First-principles data

Compound & Symmetry & Theory & Mean atomic volume [Å3/atom] & lab value \\
\hline
Sc4AsSe3 & I4/mmm & r²SCAN & 20 & - \\
Li3Zr3Se4S2 & Fddd & r²SCAN & 19 & - \\
La2Pd2O5 & P42/m & r²SCAN & 14 & volume = 14.05 Å³/atom (diffraction) \\
InSb$_2$O$_6$ & P$\bar{3}$1m & r²SCAN+rVV10 & 13 & - \\